1. trigonal LaSnSbO₆ (space group P312): r2SCAN meta-GGA V/N 14.3 Å3/atom
2. triclinic BaAl₂TeI₆ (space group P1̄): r2SCAN+rVV10 magnetization M 0.00 μ_B/atom
3. trigonal NaAgSc₂O₄ (space group P3̄m1): r2SCAN+rVV10 formation energy from the elements -2.85 eV per atom
4. TlScS2 (space group P63/mmc): r2SCAN+rVV10 (remark: without LO-TO splitting) maximum zone-center phonon frequency (no LO-TO splitting) 373 cm^-1
5. trigonal ScAl₂BC₂O₂ (space group P3̄m1): r2SCAN meta-GGA (remark: without LO-TO splitting) maximum zone-center phonon frequency (no LO-TO splitting) 1618 cm^-1
6. tetragonal SrZnAsF (space group P4/nmm), temperature: 300: Boltzmann equation in PET-MAD, on a structure that the potential relaxed and DFT didn't proportion of lattice thermal conductivity due to interband phonon tunnelling at 300 K (Boltzmann transport, machine-learned interatomic potential) 4 %, τ_4ph⁻¹/τ_tot⁻¹ for heat-carrying phonons at T = 300 K (machine-learned potential, Boltzmann equation) 7 %, MLIP-BTE mean free path Λ50 at 50% thermal conductivity accumulation at 300 K 19.4 nm
7. hexagonal Zr₄P₃Te (space group P6̄m2), wavelength: 633, thickness: 10: PBEsol, for the best-conducting or the mean polarisation (remark: above a zero of ε1 at 0.78 eV that is too damped to count) lowest plasmon resonance energy (max-conductivity or avg. polarization) 18.15 eV
8. tetragonal CaNH (space group I4mm): HSE06 hybrid DFT calculated bandgap 3.52 eV
9. monoclinic KTlWO₄ (space group C2/m): r2SCAN+rVV10 ρ_calc 6.33 g/cm³, energy relative to the most stable decomposition products 1 meV/atom, cohesive energy per atom 5.37 eV per atom
10. orthorhombic RbScBrCl₂ (space group Cmcm): r2SCAN+rVV10 V/N 27.7 Å3/atom
11. Li2TaSbO6 (space group R3): r2SCAN meta-GGA magnetization M 0.00 μ_B/atom
12. tetradymite-type Sb₂Te₂S: HSE06 hybrid DFT calculated minimum vertical gap between the valence and conduction bands 0.64 eV
13. tetragonal Zn₂TeI₂ (space group I4̄m2): r2SCAN+rVV10 magnetization M 0.00 μ_B/atom
14. triclinic TlHg₂RhF₆ (space group P1̄): r2SCAN meta-GGA calculated minimum vertical gap between the valence and conduction bands 1.27 eV
15. MgSnSb2 (space group P-4m2): r2SCAN+rVV10 ρ_calc 4.69 g/cm³, energy relative to the most stable decomposition products 40 meV/atom, cohesive energy per atom 2.87 eV per atom, total density of states (TDOS) at EF 0.01 per eV per atom
16. tetragonal Pt₅InP (space group P4/mmm): phonons alone in PBEsol, at 300 K electronic mean free path ℓ at T = 300 K 22.3 nm
17. monoclinic Sr₂ZnTeO₆ (space group C2/m): r2SCAN meta-GGA V/N 12.6 Å3/atom
18. cubic MgRh₂In (space group Fm3̄m): r2SCAN meta-GGA ρ_calc 9.20 g/cm³, energy relative to the most stable decomposition products -26 meV/atom, cohesive energy per atom 4.35 eV per atom, total density of states (TDOS) at EF 0.32 per eV per atom
19. tetragonal Ni₆SiSb (space group P4/mmm): r2SCAN meta-GGA ρ_calc 9.07 g/cm³, energy relative to the most stable decomposition products 32 meV/atom, cohesive energy per atom 4.64 eV per atom, total density of states (TDOS) at EF 0.45 per eV per atom
20. orthorhombic Ca₃Lu₂Ni₂ (space group Cmmm): r2SCAN meta-GGA ρ_calc 4.95 g/cm³, cohesive energy per atom 3.67 eV per atom, total density of states (TDOS) at EF 0.716 per eV per atom
21. orthorhombic SrSnO3 (space group Pnma): r2SCAN meta-GGA V/N 13.3 Å3/atom [measured: volume = 13.13 Å³/atom (diffraction)]
22. tetragonal Ba₂BrF₂ (space group P4/nmm): optB86b-vdW ρ_calc 4.60 g/cm³, energy relative to the most stable decomposition products 44 meV/atom, total density of states (TDOS) at EF 0.28 per eV per atom
23. Heusler MgNi₂In: r2SCAN meta-GGA formation energy from the elements -0.18 eV per atom
24. rhombohedral SmSI (space group R3̄m): r2SCAN+rVV10 V/N 32.6 Å3/atom [measured: volume = 32.42 Å³/atom (diffraction)]